DFT results

Q: What does optB86b-vdW give for SnRh2Cr in I4/mmm?
A: The calculated band gap is 0.00 eV.

Q: What does HSE06 give for Ga2Sr3As4 in C2/m (remark: doubtful)?
A: The calculated band gap is 0.36 eV.

As measured, Al0.5In0.5N (alloy, wurtzite, P63mc) has an optical gap of 2.56 eV (film, sputtered on sapphire, degenerate n-type 10^20-10^21 cm-3, Burstein-Moss shifted).
Task: estimate the HSE06 result for AlInN2 in Pmc21 (-1.6% biaxial strain in the (010) plane).
Answer: calculated band gap 2.58 eV

Experimentally, PtTe2 (layered 1T, P-3m1) has a band gap of 0.5 eV (monolayer, scanning tunneling spectroscopy).
Q: What does HSE06 give for platinum ditelluride in P-3m1 (-1.6% biaxial strain in the (0001) plane)?
A: The calculated band gap is 0.00 eV.